Crystal & Space group & Method & Remark & Formation energy [eV per atom] & lab value \\
\hline
NaLiAl$_2$O$_4$ & C2/m & GGA-PBEsol & - & -2.67 & - \\
Ta$_3$NbN$_4$O$_4$ & Cm & revTPSS & doubtful: it includes the strain energy of another functional's geometry & -1.78 & - \\
Al$_2$InGaSb$_4$ & P$\bar{4}$2m & PET-OMAD-S (machine-learned potential) & - & -0.10 & - \\
Sc$_6$Al$_3$InN$_{10}$ & Amm2 & revPBE & doubtful: it includes the strain energy of another functional's geometry & -1.20 & - \\
W$_3$MoS$_4$Se$_4$ & Pm & DFT-LDA & doubtful: it includes the strain energy of another functional's geometry & -0.84 & - \\
YCI & C2/m & RPBE & doubtful: it includes the strain energy of another functional's geometry & -0.92 & - \\
ordered Sn$_{0.25}$Ge$_{0.75}$ & P3m1 & r2SCAN meta-GGA & - & 0.06 & - \\
Pt$_4$Ag$_4$Mg$_3$Pb & Pmm2 & GGA-PBE & doubtful: it includes the strain energy of another functional's geometry & -0.17 & - \\
CoCu$_5$ & P2/m & RPBE & doubtful: it includes the strain energy of another functional's geometry & 0.14 & - \\
Re$_2$AlB$_2$ & Cmmm & GGA-PBE & doubtful: it includes the strain energy of another functional's geometry & -0.19 & - \\
WTa & Cmmm & PET-MAD-S 1.6 (machine-learned potential) & - & -0.06 & - \\
ZrSn$_3$C$_4$ & P$\bar{4}$3m & GGA-PBE & - & 0.56 & - \\
PdAuCuSn2 & P3m1 & GGA-PBEsol & - & -0.23 & - \\
orthorhombic antimony selenide & Pnma & rev-vdW-DF2 & - & -0.27 & formation enthalpy = -128 kJ/mol (at 298.15 K, by direct synthesis calorimetry) \\
Li$_3$BS$_3$ (lithium orthothioborate) & Pnma & GGA-PBEsol & - & -1.04 & - \\
Co$_2$NiPtSi$_8$ & I4/mmm & GGA-PBEsol & - & -0.55 & - \\
TlGaS$_2$ (thallium gallium disulfide) & P3m1 & PBEsol+D3 & doubtful: it includes the strain energy of another functional's geometry & -0.47 & - \\
PdNiSi$_2$ & Pmn2$_1$ & revPBE & doubtful: it includes the strain energy of another functional's geometry & -0.39 & - \\
TaWMo$_2$P$_4$ & Amm2 & MACE-MPA-0 (machine-learned potential) & - & -0.64 & - \\
HfSnC2 & Cm & GGA-PBE & - & 0.23 & - \\
In2Te5 & I4/m & GGA-PBE & doubtful: it includes the strain energy of another functional's geometry & -0.21 & In2Te5 (phase not stated): formation enthalpy = -175.3 kJ/mol, or -0.2596 eV/atom (298.15 K) \\
AgGaSeTe & P3m1 & PET-OMAD-S (machine-learned potential) & - & -0.14 & - \\
FeSi-type PtAl & - & GGA-PBEsol & doubtful: it includes the strain energy of another functional's geometry & -1.04 & formation enthalpy = -199.9 kJ/mol (quoted from the de Boer and Pretorius compilations) \\
WS2 & P63/mmc & rVV10 & doubtful: it includes the strain energy of another functional's geometry & -0.88 & formation enthalpy = -62 kcal/mol (298 K) \\
InSbSe$_3$ & R3m & PBE+D4 & - & -0.39 & - \\
Ba$_2$Mg$_4$PbSb$_3$ & P$\bar{4}$m2 & PET-OMat-S (machine-learned potential) & - & -0.55 & - \\
CaZn$_3$F$_8$ & Pm$\bar{3}$m & r2SCAN meta-GGA & - & -2.87 & - \\
Sc2In3AlN6 & P2/m & GGA-PBE & doubtful: it includes the strain energy of another functional's geometry & -0.54 & - \\
cubic barium fluoride & Fm$\bar{3}$m & SevenNet-0 (machine-learned potential) & - & -3.88 & formation enthalpy = -1207.1 kJ/mol, or -4.1703 eV/atom (298 K) \\
Hf$_2$ZrTiNb$_2$N$_6$ & C2 & GGA-PBE & doubtful: it includes the strain energy of another functional's geometry & -1.47 & - \\
Al$_2$Ga$_2$AsPSb$_2$ & Pm & PBE+D3 & - & -0.27 & - \\
Zr$_4$C$_3$N & Pm$\bar{3}$m & r2SCAN meta-GGA & doubtful: it includes the strain energy of another functional's geometry & -1.34 & - \\